Within DFT-PBEsol, HfTi2Fe3Rh3Ga3 (space group Imm2) is found to have a computed band gap of 0.00 eV.
InAl5P2As4 (space group P3m1) (-0.5% biaxial strain in the (0001) plane) was studied in DFT-PBEsol, where its onset of strong absorption (10 per μm) equals 2.488 eV, its reflectance at 589 nm equals 33.95 %, its refractive index at 589 nm equals 3.788, its extinction coefficient at 589 nm equals 0.123, its refractive index at 193 nm equals 1.183 and its extinction coefficient at 193 nm equals 2.642.
hexagonal CoAl6Ge2 (space group No. 174) was studied in DFT-PBEsol, where its density of states within about 0.2 eV of the Fermi level equals 0.327 states/eV per atom.
Within MACE-MPA-0 (machine-learned potential), tetragonal Ti4CuAl (space group No. 123) (remark: without LO-TO splitting) is found to have a highest zone-center phonon frequency of 272 cm⁻¹.
Within HSE06+D3, triclinic C8H6N2O2S4 (space group No. 2) is found to have a computed band gap of 1.99 eV.
Within vdW-DF3-opt2, trigonal In2Al4N5P (space group No. 156) is found to have a formation energy of -0.78 eV per atom.
monoclinic C7H4F2Se (space group No. 11) (at 1 GPa) was studied in r2SCAN+D3(BJ) (remark: doubtful: the cell isn't fully relaxed; without LO-TO splitting), where its highest zone-center phonon frequency equals 3212 cm⁻¹.
Within DFT-r2SCAN, AgAu5Cu (space group Imm2) is found to have a density of states within about 0.2 eV of the Fermi level of 0.258 states/eV per atom.
tetragonal MgMnSi (space group No. 129) was studied in MS2, where its density of states within about 0.2 eV of the Fermi level equals 0.524 states/eV per atom, its spin polarisation near the Fermi level equals -39.62 % and its largest spin moment on one atom equals 2.287 μB.
rhombohedral BaY2FeO6 (space group No. 148) was studied in DFT-PBEsol (remark: doubtful), where its volume equals 14.1 Å³ per atom.
Within DFT-PBEsol, monoclinic Y3Pd2Zn4 (space group No. 12) is found to have a volume of 19.1 Å³ per atom.
hexagonal Ta4Co3 (space group No. 191) was studied in MACE-MPA-0 (machine-learned potential), where its elastic constant C44 equals 61.45 GPa, its Poisson's ratio (Hill average) equals 0.331, its longitudinal speed of sound in a polycrystal equals 4.757 km/s, its transverse speed of sound in a polycrystal equals 2.392 km/s and its elastic Debye temperature equals 325.7 K.
Within MACE-MPA-0 (machine-learned potential), orthorhombic URuB4 (space group No. 65) (+1% uniaxial strain along [001]) is found to have a volume of 10.1 Å³ per atom.
tetragonal Li2BaSiO4 (space group No. 121) (+2% biaxial strain in the (100) plane, other dimensions held) was studied in GW (G0W0 from HSE06), where its computed band gap equals 7.26 eV.
Within MACE-MPA-0 (machine-learned potential), tetragonal TaVN (space group No. 129) (remark: without LO-TO splitting) is found to have a highest zone-center phonon frequency of 478 cm⁻¹.
Within AM05+SOC, cubic Ba2MnNbO6 (space group No. 225) (spins alternating (001) planes) is found to have a computed band gap of 0.00 eV.
Within DFT-r2SCAN, tetragonal MoNiCuAl (space group No. 99) (+1% biaxial strain in the (100) plane) is found to have a density of states within about 0.2 eV of the Fermi level of 0.485 states/eV per atom and a mean Fermi velocity of 4.915 10⁵ m/s.
tetragonal SrPbSn2O6 (space group No. 121) (-1.5% biaxial strain in the (100) plane) was studied in PET-MAD-S 1.6 (machine-learned potential), where its volume equals 13.1 Å³ per atom.
wurtzite MnTe (-2% biaxial strain in the (10-10) plane) was studied in DFT-PBEsol (remark: not the ground state), where its density of states within about 0.2 eV of the Fermi level equals 0.661 states/eV per atom, its mean Fermi velocity equals 1.438 10⁵ m/s, its spin polarisation near the Fermi level equals -68.25 %, its largest spin moment on one atom equals 4.267 μB, its energy relative to the unstrained cell equals 3.795 meV/atom and its mean in-plane stress, positive in tension equals -0.895 GPa. As measured, MnTe (P63/mmc) has an ordered moment of 4.62 μB (for Mn, at 2 K, by neutron diffraction, on a single crystal).
tetragonal VMoNi8 (space group No. 83) (+0.8% uniaxial strain along [100]) was studied in PET-OMat-S (machine-learned potential), where its volume equals 11.4 Å³ per atom.
orthorhombic CaMg2NiSe4 (space group No. 69) was studied in DFT-PBEsol (remark: doubtful: it relaxed to a cell whose proportions differ from the given one's by over 8%), where its volume equals 20.3 Å³ per atom.
3R-MoS2 (+6.75% shear strain between [11-20] and [0001]) was studied in PBEsol+DMFT, where its computed band gap equals 1.02 eV.
Within r2SCAN+rVV10, Hf4NiPd7Al4 (space group P-43m) is found to have a formation energy of -0.80 eV per atom.
Within rVV10, triclinic C10H10Au2Cl2N2S2 (space group No. 2) is found to have a shear modulus (Hill average) of 3.62 GPa, a Young's modulus (Hill average) of 10.01 GPa and a Poisson's ratio (Hill average) of 0.384.